Crystal  Symmetry  Case  Functional  Remark  Result  lab value
ordered Sn0.5Ge0.5N  Ima2  -  DFT-PBEsol  -  conduction-band effective mass 0.27 mₑ  -
TiSSe  P3m1  -  PW91  doubtful: it includes the strain energy of another functional's geometry  formation energy per atom -1.22 eV per atom  -
ordered Na0.25Li0.75Ta0.5Nb0.5O3  Cm  under biaxial strain of +3% in the (001) plane, other dimensions fixed  DFT-PBE  -  strain energy 11.56 meV atom⁻¹; mean in-plane normal stress in the tension-positive convention 4.125 GPa  -
HfSnO4  Cmmm  -  DFT (LDA)  -  lowest zone-center optical phonon frequency (negative if imaginary) 116.6 cm^-1; average high-frequency dielectric constant 4.574  -
VO2  P42nm  -  rSCAN  not the ground state  net magnetization 0.00 μ_B/atom  -
TlInNP  R3m  at 3 GPa  DFT (LDA)  doubtful  average Fermi velocity 4.197 10⁵ m/s  -
alpha-Ti  P63/mmc  -  DFT (LDA)  -  average volume per atom 16.2 Å³ per atom  volume 17.66 Å³/atom (diffraction)
ordered W0.75Mo0.25Se2  P-6m2  constrained to the W3MoS8 lattice  r²SCAN+rVV10  -  B0 110 GPa  -
LiSbTe2  P-3m1  -3% axial strain in the [0001] direction  MACE-MPA-0 (machine-learned potential)  -  lowest zone-center optical phonon frequency (negative if imaginary) 64.56 cm^-1  -
calcite-type nickel(II) carbonate  -  -  DFT-r2SCAN  not the ground state  ρ 4.422 g/cc; mean nearest-neighbour distance 1.444 Å; unit-cell parameter a 4.598 Å; c 14.61 Å; average of the 6 shortest interatomic distances from the Ni site 2.065 Å  density 4.4 g/cm³, a = 4.598, c = 14.723 Å (diffraction)
WCu  P4/nmm  -  DFT-PBEsol  -  average volume per atom 13.9 Å³ per atom  -
CuAu-ordered Ga0.5Al0.5N  P-4m2  -  DFT-PBE  -  energy per atom referenced to the Pmn21 structure 9.46 meV atom⁻¹  -
Cs2SnPbCl6  P4/mmm  under biaxial strain of +2% in the (001) plane  optB88-vdW  -  hole effective mass (harmonic mean over directions) 0.167 mₑ; strain energy 5.010 meV atom⁻¹; mean in-plane normal stress in the tension-positive convention 1.203 GPa  -
GaAlP2  P3m1  -  MS2  -  hole effective mass (harmonic mean over directions) 0.342 mₑ  -
TaNBr  P-3m1  under biaxial strain of +4.5% in the (0001) plane  DFT-PBE  -  calculated E_gap 0.00 eV  -
CaCdPCl  Pmm2  -  DFT-PBE  -  G_Hill 22.02 GPa; Hill-averaged Young's modulus 55.82 GPa; νH 0.268; aggregate compressional wave velocity VP 4.309 km/s; S-wave velocity of the polycrystalline material 2.427 km/s; θD from elastic constants 277.5 K  -